Calculations on ErFe2Si2 in I4/mmm (-1% biaxial strain in the (001) plane) with PBEsol yield a net magnetic moment of 0.75 μB per atom.
With HSEsol, we obtain for Ti2ZnPb in P4/mmm a calculated band gap of 0.00 eV.
With PBEsol, we obtain for Ba4SiGeS4Se4 in Pm, #6 a formation energy of -1.54 eV per atom.
Calculations on Mg2ScSn in P4/mmm, #123 with PET-OMat-S (machine-learned potential) yield a bulk modulus of 53 GPa.
Calculations on La2NiGa3 in Pmm2 with PBEsol (remark: without LO-TO splitting) yield a highest zone-center phonon frequency of 214 cm⁻¹.
With spline MEAM (force field), we obtain for W in Pm-3n, #223 (+0.75% (001) biaxial strain) a lowest optical phonon at the zone centre (negative if imaginary) of 59.51 cm⁻¹.
Calculations on MgCd2ZnSe4 in P-42m, #111 with PBEsol yield an elastic Debye temperature of 211.6 K.
Calculations on Co2PdSn4 in R-3m, #166 with HSE06 yield a lowest optical phonon at the zone centre (negative if imaginary) of 92.34 cm⁻¹.
Calculations on BeCd3Se2Te2 in Pmm2, #25 with PET-OMat-S+D3(BJ) (machine-learned potential) yield a formation energy of -0.41 eV per atom.
Calculations on Y3TiO in Pm-3m, #221 with PBEsol yield an elastic constant C44 of 56.12 GPa, a largest spin moment on one atom of 0.793 μB, a Poisson's ratio (Hill average) of 0.255, a longitudinal speed of sound in a polycrystal of 4.931 km/s, a transverse speed of sound in a polycrystal of 2.829 km/s and an elastic Debye temperature of 339.1 K.
Calculations on wolframite InNbO4 with HSE06 yield a calculated band gap of 4.81 eV.
Calculations on GaAlSb2 in Pmc21, #26 with BLYP yield a hole mass (harmonic mean over directions) of 0.107 m_e.
Calculations on CaRhNi in Imma with MS0 yield a formation energy of -0.25 eV per atom.
With PBEsol, we obtain for Pb4ZnTeSe4 in I4/m, #87 an elastic constant C11 of 96.48 GPa, an elastic constant C12 of 29.95 GPa, an elastic constant C13 of 13.30 GPa, an elastic constant C33 of 116.5 GPa and an elastic constant C44 of 12.05 GPa.
Calculations on YAlF6 in Fm-3m with HSE06 (remark: doubtful) yield a hole mass (harmonic mean over directions) of 3.753 m_e.
With r2SCAN, we obtain for NbTaMo4 in Cmm2, #35 (remark: without LO-TO splitting) a highest zone-center phonon frequency of 255 cm⁻¹.
Calculations on RbOsF6 in R-3, #148 with PBEsol (remark: doubtful) yield a mean electron effective mass of 5.92 electron masses.
Calculations on PdCu4 in I4/m, #87 (+0.75% [001] uniaxial strain) with HSE06 yield a density of states within about 0.2 eV of the Fermi level of 0.245 states/eV per atom, an energy relative to the unstrained cell of 0.186 meV/atom and a uniaxial stress, positive in tension of 0.515 GPa.
Calculations on AgCuHgGeSe4 in I-4, #82 with HISS yield a mean electron effective mass of 0.09 electron masses.
Calculations on InZn2 in R-3m, #166 with r2SCAN+SOC yield a density of states within about 0.2 eV of the Fermi level of 0.343 states/eV per atom and a mean Fermi velocity of 11.93 10⁵ m/s.
Calculations on ScGaAl2N4 in P-42m, #111 with PBEsol yield an elastic constant C13 of 151.5 GPa, an elastic constant C33 of 243.5 GPa, an elastic constant C44 of 109.5 GPa, a Poisson's ratio (Hill average) of 0.313, a longitudinal speed of sound in a polycrystal of 8.393 km/s and a transverse speed of sound in a polycrystal of 4.377 km/s.
Calculations on stannite Cu2CdSnTe4 with GW (G₀W₀@HSE06) yield a calculated band gap of 0.58 eV.
As measured, BaS (Fm-3m) has an optical gap of 3.88 eV (at an unstated temperature). Calculations on BaS in P63/mmc, #194 with evGW0@PBEsol yield a calculated band gap of 3.30 eV.
With r2SCAN, we obtain for Mn3Pb in P63/mmc (remark: doubtful; without LO-TO splitting) a highest zone-center phonon frequency of 208 cm⁻¹.